PBE+U gives triclinic Ag$_{5}$Sb$_{2}$Ni$_{3}$O$_{10}$ [P$\bar{1}$, #2] a calculated gap between occupied and unoccupied bands at the sampled k-points (may overestimate the band gap, reported as 0 below 0.1 eV) of 0.00 eV.

mBJ predicts that SiGeO4 [P21/c] has an electron effective mass of 0.41 mₑ.

DFT (LDA) gives Y6InGaN8 [C2/m] a ⟨d$_{NN}$⟩ (In site, 6-fold coordination) of 2.329 Å.

DFT (LDA) predicts that orthorhombic potassium lithium tantalum oxide (KLiTa$_{2}$O$_{6}$) [Pmm2, #25] (+1.6% strain applied along the [010] axis) (remark: doubtful) has a hole effective mass (harmonic mean over directions) of 1.655 mₑ.

SCAN gives a sheet of thallium iodide (strained +4.5% along both in-plane axes) an electron affinity (EA) of 2.59 eV.

PET-MAD-S 1.6 (machine-learned potential) gives trigonal Ge$_{2}$Si [P3m1, #156] (+0.75% strain applied along the [11$\bar{2}$0] axis) a volume of 22.0 Å³/atom.

GFN1-xTB (tight binding) gives rhombohedral GeSi$_{5}$N$_{8}$ [R$\bar{3}$m, #166] ((0001) plane strained biaxially by -2%) a volume of 8.9 Å³/atom.

DFT-PBEsol predicts that rhombohedral SrBaNBr [R3m, #160] (+2.4% strain applied along the [0001] axis) has a length of lattice vector a of 3.965 Å, a c-axis length of 23.36 Å, a density ρ of 4.995 g cm⁻³, an average nearest-neighbor distance of 2.820 Å, a min. Br–1NN distance of 3.218 Å and a longest Br–X distance (X = first-shell neighbor) of 3.517 Å.

PBE+D3(BJ) predicts that Ti4S5SeTe2 [P3m1] (at 2 GPa) has a volume of 19.5 Å³/atom.

DFT-HSE06 gives BN [F-43m] (-3% uniaxial strain along [111]) a calculated band-gap energy of 5.81 eV. Measurements on unstrained BN (zincblende, F-43m) find a band gap of 6.4 eV (300 K, indirect).

DFT-r2SCAN gives cubic trivanadium silicide ((001) plane strained biaxially by +0.5%) an energy difference ΔE with respect to the unstrained lattice of -0.134 meV per atom and a mean in-plane stress σ$_{∥}$ (positive = tensile) of 0.516 GPa.

DFT-r2SCAN predicts that trigonal indium scandium nitride (InScN$_{2}$) [P3m1, #156] (remark: doubtful) has a hole effective mass (harmonic mean over directions) of 0.576 mₑ.

rSCAN predicts that Ba3SrHf2O8 [Amm2] (remark: doubtful: it includes the strain energy of another functional's geometry) has a heat of formation of -3.40 eV/atom.

DFT-PBE gives α-manganese sulfate ((100) plane strained biaxially by +1.5%) a length of lattice vector a of 5.278 Å, a lattice parameter b of 8.300 Å, a c-axis length of 7.027 Å, a density ρ of 3.259 g cm⁻³, an average nearest-neighbor distance of 1.591 Å and a min. S–1NN distance of 1.475 Å. As measured, MnSO4 (Cmcm) has a = 5.267, b = 8.046, c = 6.848 Å (diffraction, on the paper's own axes). As measured, unstrained MnSO4 (α, Cmcm) has a density of 3.47 g/cm³ (X-ray density, from lattice constants).

DFT-PBEsol predicts that HfNbMo2C2 [P3m1] has a volume of 13.4 Å³/atom.

RPBE predicts that anatase-type zirconia (remark: without LO-TO splitting) has a highest-frequency Γ mode without LO–TO splitting of 574 cm^-1. Experiment gives ZrO2 (monoclinic, P21/c) a highest zone-centre phonon of 757 cm⁻¹ (highest Raman-active mode, Raman spectroscopy).

DFT-PBE gives tetragonal intermetallic ZrCd$_{2}$ [I4/mmm, #139] a density of electronic states g(E) within roughly 0.2 eV on either side of the Fermi level of 0.660 states/eV per atom and an avg. Fermi velocity v$_{F}$ of 5.240 10⁵ m/s.

PET-OMAD-S (machine-learned potential) gives rhombohedral lithium tantalum niobium oxide (Li$_{2}$TaNbO$_{6}$) [R3, #146] (sheared by +1.5% between the [1$\bar{1}$00] and [11$\bar{2}$0] axes) an energy difference ΔE with respect to the unstrained lattice of 0.567 meV per atom and a τ of 1.192 GPa.

MEAM (force field) gives tetragonal intermetallic MnFeNi$_{2}$ [I$\bar{4}$m2, #119] ((001) plane strained biaxially by +2.4%) (remark: not the ground state) a volume of 11.8 Å³/atom.

SevenNet-0 (machine-learned potential) predicts that orthorhombic zirconium vanadium germanide (ZrVGe$_{4}$) [F222, #22] has a volume of 16.6 Å³/atom.

GFN1-xTB (tight binding) predicts that monoclinic GeSi$_{2}$N$_{4}$ [Cc, #9] (-2% strain applied along the [001] axis) (remark: doubtful) has a hole effective mass (harmonic mean over directions) of 2.415 mₑ.

PET-OMAD-S (machine-learned potential) predicts that cubic germanium disulfide [Pa$\bar{3}$, #205] (remark: doubtful: it includes the strain energy of another functional's geometry) has a heat of formation of -0.03 eV/atom. Experimentally, GeS2 (phase not stated) has a formation enthalpy of -125.4 kJ/mol (298 K).

RPBE predicts that orthorhombic tantalum niobium phosphide (TaNbP$_{2}$) [Imm2, #44] has a volume of 16.2 Å³/atom.

LDA (VWN) gives hexagonal vanadium tin silicide (V$_{10}$Sn$_{3}$Si$_{3}$) [P$\bar{6}$2m, #189] a calculated band-gap energy of 0.00 eV.